- ordered Ta$_{0.5}$Nb$_{0.5}$B [Amm2, No. 38]: SevenNet-l3i5 (machine-learned potential) shear modulus (Hill average) 143.1 GPa, Young's modulus (Hill average) 362.6 GPa
- Ge1 Si5 W3 [Fmm2, No. 42]: MACE-MPA-0 (machine-learned potential) shear modulus (Hill average) 188.5 GPa, Young's modulus (Hill average) 464.2 GPa, Poisson's ratio (Hill average) 0.231, longitudinal speed of sound in a polycrystal 7.255 km/s, transverse speed of sound in a polycrystal 4.290 km/s, elastic Debye temperature 590.3 K
- Ag3 Pt1 [Pm$\bar{3}$m, No. 221]: EAM (force field) shear modulus (Hill average) 44.21 GPa, Young's modulus (Hill average) 120.1 GPa, energy of mixing from Pt and Ag in the Fm-3m structure 239.8 meV/atom, Poisson's ratio (Hill average) 0.358, longitudinal speed of sound in a polycrystal 3.849 km/s, transverse speed of sound in a polycrystal 1.809 km/s
- ordered Cd$_{0.4}$Hg$_{0.2}$Zn$_{0.4}$S [R3m, No. 160]: Stillinger-Weber (force field) shear modulus (Hill average) 35.19 GPa, Young's modulus (Hill average) 91.77 GPa, elastic constant C11 132.5 GPa, elastic constant C12 52.97 GPa, elastic constant C13 50.26 GPa, elastic constant C33 130.5 GPa
- C [Fd$\bar{3}$m, No. 227]: DFT-PBE shear modulus (Hill average) 519.3 GPa, Young's modulus (Hill average) 1115 GPa, elastic constant C11 1053 GPa, elastic constant C12 126.4 GPa, elastic constant C44 560.3 GPa, Poisson's ratio (Hill average) 0.073 [measured: shear modulus 535 GPa (diamond, isotropic average), Young's modulus 1200 GPa (diamond, approximate value), C11 1076 GPa (diamond, 300 K), C12 125.2 GPa (diamond), C44 578 GPa (diamond, single crystal, 298 K), Poisson's ratio 0.069 (diamond, CVD diamond)]
- CrTiHfN3 [I4mm]: MACE-MPA-0 (machine-learned potential) shear modulus (Hill average) 98.73 GPa, Young's modulus (Hill average) 258.3 GPa, elastic constant C11 378.1 GPa, elastic constant C12 176.4 GPa, elastic constant C13 126.0 GPa, elastic constant C33 405.0 GPa
- K2 O6 S2 Zn1 [R$\bar{3}$m, No. 166]: SevenNet-0 (machine-learned potential) shear modulus (Hill average) 23.14 GPa, Young's modulus (Hill average) 60.16 GPa, elastic constant C11 114.8 GPa, elastic constant C12 52.14 GPa, elastic constant C13 22.76 GPa, elastic constant C33 60.93 GPa
- ordered In$_{0.5}$Al$_{0.5}$S$_{0.375}$Se$_{0.625}$ [Pm, No. 6]: PET-OMAD-S+D3(BJ) (machine-learned potential) shear modulus (Hill average) 16.62 GPa, Young's modulus (Hill average) 43.24 GPa, highest zone-centre vibration of the computed cell 425.7 cm⁻¹, Poisson's ratio (Hill average) 0.300
- ordered Sn$_{0.5}$Ge$_{0.25}$Si$_{0.25}$O$_2$ [Pmmm, No. 47]: MACE-MPA-0+D3(BJ) (machine-learned potential) shear modulus (Hill average) 117.2 GPa, Young's modulus (Hill average) 298.2 GPa, highest zone-centre vibration of the computed cell 801.9 cm⁻¹, Poisson's ratio (Hill average) 0.272, longitudinal speed of sound in a polycrystal 7.800 km/s, transverse speed of sound in a polycrystal 4.367 km/s
- ordered RuGe$_{0.5}$Si$_{0.5}$ [P2$_1$, No. 4]: PET-OMAD-S (machine-learned potential) shear modulus (Hill average) 84.20 GPa, Young's modulus (Hill average) 219.2 GPa
- ordered Na$_{0.5}$Li$_{0.5}$TaO$_3$ [R3, No. 146]: DFT-PBEsol shear modulus (Hill average) 38.54 GPa, Young's modulus (Hill average) 100.4 GPa, elastic constant C11 221.3 GPa, elastic constant C12 115.7 GPa, elastic constant C13 25.05 GPa, elastic constant C33 96.53 GPa
- face-centered cubic Pt: DFT-PBE shear modulus (Hill average) 54.24 GPa, Young's modulus (Hill average) 151.7 GPa, elastic constant C11 307.8 GPa, elastic constant C12 220.6 GPa, elastic constant C44 62.75 GPa, Poisson's ratio (Hill average) 0.399 [measured: shear modulus 61 GPa (polycrystal, 291 K, pure, cast), Young's modulus 167 GPa (293 K), C11 346.7 GPa (fcc, 298 K), C12 245.8 GPa (single crystal, 300 K, inelastic X-ray scattering), C44 76.5 GPa (fcc), Poisson's ratio 0.396]
- Ge1 Mo1 Si1 [I4mm, No. 107]: MACE-MPA-0 (machine-learned potential) shear modulus (Hill average) 143.7 GPa, Young's modulus (Hill average) 344.2 GPa, elastic constant C11 381.8 GPa, elastic constant C12 116.4 GPa, elastic constant C13 84.61 GPa, elastic constant C33 372.1 GPa
- SrCaSn2O6 [Fm-3m]: DFT-PBE shear modulus (Hill average) 85.48 GPa, Young's modulus (Hill average) 214.2 GPa, highest zone-centre vibration of the computed cell 798.0 cm⁻¹, Poisson's ratio (Hill average) 0.253, longitudinal speed of sound in a polycrystal 6.798 km/s, transverse speed of sound in a polycrystal 3.908 km/s
- bcc Fe [Im-3m]: MEAM (force field) shear modulus (Hill average) 86.20 GPa, Young's modulus (Hill average) 221.9 GPa, elastic constant C11 242.3 GPa, elastic constant C12 139.0 GPa, elastic constant C44 121.5 GPa, Poisson's ratio (Hill average) 0.287 [measured: shear modulus 80.26 GPa (alpha, bcc), Young's modulus 206 GPa (ferrite), C11 228 GPa (single crystal, 298 K, adiabatic), C12 140 GPa (α, 298 K), C44 112 GPa (bcc, extrapolated to 0 K), Poisson's ratio 0.29 (α, 298 K)]
- ordered TiSn$_{0.5}$Ge$_{0.5}$O$_4$ [Immm, No. 71]: MACE-MPA-0 (machine-learned potential) shear modulus (Hill average) 98.97 GPa, Young's modulus (Hill average) 252.5 GPa, highest zone-centre vibration of the computed cell 762.3 cm⁻¹, Poisson's ratio (Hill average) 0.276, longitudinal speed of sound in a polycrystal 7.798 km/s, transverse speed of sound in a polycrystal 4.341 km/s
- Co3 Fe1 [C2/c, No. 15]: MEAM (force field) shear modulus (Hill average) 73.42 GPa, Young's modulus (Hill average) 196.2 GPa
- In2CTe [R3m]: PET-OMAD-S+D3(BJ) (machine-learned potential) shear modulus (Hill average) 18.93 GPa, Young's modulus (Hill average) 51.52 GPa, elastic constant C11 114.2 GPa, elastic constant C12 38.90 GPa, elastic constant C13 31.23 GPa, elastic constant C33 123.6 GPa
- Ag1 As2 Co1 Sr1 [P4/nmm, No. 129]: PET-OMat-S (machine-learned potential) shear modulus (Hill average) 37.61 GPa, Young's modulus (Hill average) 97.33 GPa, elastic constant C11 126.5 GPa, elastic constant C12 49.75 GPa, elastic constant C13 57.15 GPa, elastic constant C33 127.9 GPa
- Cd1 Mn1 O7 V2 [C2, No. 5]: PET-OMat-S (machine-learned potential) shear modulus (Hill average) 25.41 GPa, Young's modulus (Hill average) 69.17 GPa, highest zone-centre vibration of the computed cell 875.7 cm⁻¹, energy of mixing from Mn2V2O7 and Cd2V2O7 in the C2/m structure -0.354 meV/atom, Poisson's ratio (Hill average) 0.361, longitudinal speed of sound in a polycrystal 5.363 km/s
- In5 N2 P3 [Imm2, No. 44]: DFT-PBEsol shear modulus (Hill average) 36.69 GPa, Young's modulus (Hill average) 95.83 GPa
- Ge3Si5 [Amm2]: GFN1-xTB (tight binding) shear modulus (Hill average) 41.19 GPa, Young's modulus (Hill average) 105.4 GPa, Poisson's ratio (Hill average) 0.279, Vickers hardness (empirical estimate) 6.220 GPa, longitudinal speed of sound in a polycrystal 6.421 km/s, transverse speed of sound in a polycrystal 3.555 km/s
- ordered BTa$_{0.5}$Nb$_{0.5}$O$_4$ [I$\bar{4}$m2, No. 119]: MACE-MPA-0+D3(BJ) (machine-learned potential) shear modulus (Hill average) 141.1 GPa, Young's modulus (Hill average) 357.2 GPa, highest zone-centre vibration of the computed cell 959.2 cm⁻¹, energy of mixing from BNbO4 and BTaO4 in the I41/amd structure -0.293 meV/atom, Poisson's ratio (Hill average) 0.266, longitudinal speed of sound in a polycrystal 8.242 km/s
- zinc blende AlN: DFT-PBE shear modulus (Hill average) 120.9 GPa, Young's modulus (Hill average) 300.4 GPa, elastic constant C11 283.6 GPa, elastic constant C12 149.6 GPa, elastic constant C44 179.5 GPa, highest zone-centre vibration of the computed cell 695.9 cm⁻¹ [measured: AlN (P63mc): shear modulus 131 GPa, Young's modulus 345 GPa (bulk value)]